First-principles data

When CoO (R-3m) is calculated with DFT (LDA), the calculated band gap is 0.00 eV. We ran DFT (LDA) on Na2Sb2O3S3 (R3) and found that its calculated band gap is 0.00 eV. Experimentally, TiO2 (Pbcn) has a band gap of 3.18 eV (powder, nanostructure, valence-loss EELS and UV-VIS diffuse reflectance). We ran GFN1-xTB (tight binding) on TiO<sub>2</sub>-II (Pbcn) (-1.5% biaxial strain in the (100) plane) and found that its calculated band gap is 2.01 eV. We ran revPBE on NiPdTi<sub>2</sub>Si<sub>4</sub> (Pm) (+6.75% shear strain between [010] and [001]) and found that its calculated band gap is 0.00 eV.